Computed values

* YBiCu2Te4 (space group P2/m): MACE-MPA-0+D3(BJ) (machine-learned potential) lowest q = 0 optical phonon frequency ν_opt (minus sign if imaginary) 22.61 cm^-1
* Ba2BiTaO6 (space group C2/m): DFT-HSE06 lattice parameter a 10.44 Å, b-axis length 6.036 Å, cell parameter along the c axis 6.092 Å, density 8.060 g/cm3, average distance from each atom to its closest neighbor 2.167 Å, ∠(a, c) of the conventional cell 125.3 °
* CrCu2ZnN (space group P4/mmm), -1.5% biaxial strain in the (001) plane: DFT (LDA) net magnetic moment μ 0.19 μB/atom
* Sc2YAlN4 (space group Cm): DFT-r2SCAN mh* (harmonic average over directions) 0.497 m_e, ΔE relative to the P4mm configuration -42.99 meV/atom
* CaIrNi (space group Imma): PET-OMat-S (machine-learned potential) E_f -0.38 eV atom⁻¹
* Nb2CSe2 (space group R-3m): r2SCAN+D3(BJ) lattice parameter a 3.321 Å, cell parameter along the c axis 27.09 Å, density 6.851 g/cm3, average distance from each atom to its closest neighbor 2.391 Å, d_min(Se–first shell) 2.616 Å, maximum first-shell Se–neighbour separation r_max 2.616 Å
* Sn5SSe4 (space group C2/m): SevenNet-0 (machine-learned potential) (remark: without LO-TO splitting) highest phonon wavenumber at q = 0 (without LO–TO splitting) 168 cm^-1
* Ni3Sb2 (space group Ibam): DFT-PBEsol lowest q = 0 optical phonon frequency ν_opt (minus sign if imaginary) 60.73 cm^-1
* SrNiRuGe2 (space group I-4m2), biaxially strained by +1.6% in the (100) plane, cell otherwise fixed: DFT-r2SCAN D(E) averaged from about 0.2 eV below to about 0.2 eV above EF 0.341 states/eV per atom, total energy per atom referenced to zero strain 4.941 meV/atom, direction-averaged in-plane stress σip (positive for tension) 2.757 GPa
* SnSi5 (space group C222): MACE-MPA-0 (machine-learned potential) compression modulus 79 GPa
* Hf3ZrPd4Ge4 (space group Cm), -1% axial strain in the [100] direction: DFT-HSE06 D(E) averaged from about 0.4 eV below to about 0.4 eV above EF 0.200 states/eV per atom
* SeOCl2 (space group Pca21): revTPSS (remark: doubtful: it includes the strain energy of another functional's geometry) E_f -0.44 eV atom⁻¹
* Ca2Si3O8 (space group C2/m), fixed Ca2Ge3O8 cell: DFT-HSE06 calculated smallest valence-to-conduction band gap at the same k-point 5.858 eV
* CsRbLa2O4 (space group P-6m2): DD-RSH-CAM calculated energy band gap 5.65 eV
* FeCo2Pb (space group Fm-3m), fixed FeCo2Ga cell: HISS D(E) averaged from about 0.2 eV below to about 0.2 eV above EF 0.149 states/eV per atom, DOS spin polarization near EF 32.69 %, highest spin magnetic moment among all atomic sites 3.359 μ_B
* β-aluminum titanate (space group Cmcm), biaxially strained by +2.4% in the (001) plane: vdW-DF-C09 effective mass of electrons 2.77 m_e
* TaV2S4Se2 (space group P3m1): r2SCAN+D3(BJ) net magnetic moment μ 0.30 μB/atom
* Rb2CsNbO4 (space group Fmm2): DFT-HSE06 calculated energy band gap 4.99 eV
* Ba2PtCu (space group R3m), biaxially strained by -2.25% in the (0001) plane: DFT-r2SCAN lattice parameter a 4.396 Å, cell parameter along the c axis 25.61 Å, density 6.200 g/cm3, average distance from each atom to its closest neighbor 2.905 Å, d_min(Pt–first shell) 2.538 Å, maximum first-shell Pt–neighbour separation r_max 2.538 Å
* LaNiNb2O7Br (space group P4/mmm): DFT-PBEsol atomic volume 14.4 Å³ per atom
* Ga3B2SbN3As3 (space group P31m), at a pressure of 3 GPa: PBEsol+D3(BJ) D(E) averaged from about 0.4 eV below to about 0.4 eV above EF 0.211 states/eV per atom
* ThCr2Si2-type BaRu2As2: DFT-PBEsol density 7.846 g/cm3, average distance from each atom to its closest neighbor 2.615 Å, lattice parameter a 4.145 Å, cell parameter along the c axis 12.05 Å, mean distance between the ruthenium site and the 4 closest atoms 2.411 Å [experiment: a = 4.152, c = 12.25 Å (ThCr2Si2-type tetragonal, 300 K, powder XRD)]
* Zn2NiO3 (space group P-3m1): GW (G₀W₀@HSE06) calculated energy band gap 3.20 eV
* C6H12N4O8Si (space group P-1): HSE06+D3(BJ) calculated energy band gap 4.80 eV
* La3Al15Hf5O37 (space group Cc): DFT-PBEsol (remark: doubtful: the cell isn't fully relaxed) lowest q = 0 optical phonon frequency ν_opt (minus sign if imaginary) 56.00 cm^-1
* AlB2-type CrB2 (space group P6/mmm), +3% biaxial strain in the (0001) plane, other dimensions held: DFT-HSE06 D(E) averaged from about 0.2 eV below to about 0.2 eV above EF 0.172 states/eV per atom, DOS spin polarization near EF 7.34 %, highest spin magnetic moment among all atomic sites 2.426 μ_B [experiment: unstrained CrB2 (hexagonal C32 (AlB2-type), P6/mmm): ordered moment 0.5 μB (single crystal, for Cr, neutron scattering)]
* Nb3VAu2 (space group P1): DFT-HSE06 atomic volume 16.7 Å³ per atom
* In4Sn4Bi3Sb (space group P-43m), at a pressure of 2 GPa: DFT-r2SCAN lattice parameter a 7.250 Å, density 7.332 g/cm3, average distance from each atom to its closest neighbor 3.115 Å, d_min(Bi–first shell) 3.165 Å, maximum first-shell Bi–neighbour separation r_max 3.165 Å, (V − V0)/V0 -4.721 %
* Mn5CoZn4 (space group P4/mmm): PET-OMat-S (machine-learned potential) (remark: doubtful: it relaxed to a cell whose proportions differ from the given one's by over 8%) lowest q = 0 optical phonon frequency ν_opt (minus sign if imaginary) 70.86 cm^-1
* C9H11ClN2O (space group P-1), at a pressure of 1 GPa: optB88-vdW (remark: doubtful) mh* (harmonic average over directions) 1.768 m_e
* Ti6Y2N (space group P-3m1), at a pressure of 3 GPa: DFT-HSE06 atomic volume 18.2 Å³ per atom
* ThRhAs (space group P4/nmm): DFT-r2SCAN calculated energy band gap 0.00 eV